| crystal | symmetry | case | functional | remark | result | experiment |
|---|---|---|---|---|---|---|
| TiRh5 | Cmmm | +2% uniaxial strain along [001] | DFT-PBEsol | - | minimum optical phonon frequency ω_min at the Γ point (imaginary modes negative) 132.7 cm^-1 | - |
| AuCsH2 | R-3m | - | PET-MAD-S 1.6 (machine-learned potential) | doubtful: it relaxed to a cell whose proportions differ from the given one's by over 8% | modulus of rigidity (Hill average) 7.86 GPa; Young's modulus (Voigt–Reuss–Hill average) 19.03 GPa; elastic stiffness constant C11 20.97 GPa; elastic stiffness constant C12 9.18 GPa; elastic stiffness constant C13 3.17 GPa; elastic stiffness constant C33 25.58 GPa | - |
| CuMgZnAlS4 | I-4 | - | DFT-r2SCAN | - | formation energy per atom -1.15 eV/atom | - |
| AlPd2La | R-3m | - | DFT-PBEsol | - | compression modulus 93 GPa | - |
| Ru5W | P-62m | - | DFT (LDA) | - | mean density of states in a window of roughly ±0.2 eV centred on EF 0.727 states/eV per atom | - |
| Ni2YB2C | I4/mmm | +2.4% biaxial strain in the (100) plane | DFT-PBEsol | - | intrinsic resistivity at 300 K 34.1 μΩ-cm | unstrained Ni2YB2C (I4/mmm): resistivity 50 μΩ cm (polycrystal, 300 K, four-probe) |
| stannite-type SnZnCu2Se4 | - | - | PET-OMAD-S (machine-learned potential) | - | atomic volume 22.6 Å³/atom | volume 22.93 Å³/atom (diffraction) |
| AlGaAu2Ca | I-4m2 | on the lattice of CaZn2GaAl | DFT-r2SCAN | - | mean density of states in a window of roughly ±0.2 eV centred on EF 0.420 states/eV per atom; unscreened plasma energy averaged over polarisation directions 6.575 eV; unscreened plasma energy in the basal plane 6.968 eV; c-axis unscreened plasma energy 5.708 eV; mean ρ0 × λ over crystal directions 9.908 10⁻¹⁶ Ω m²; basal-plane resistivity scaling figure of merit (ρ0λ) 8.863 10⁻¹⁶ Ω m² | - |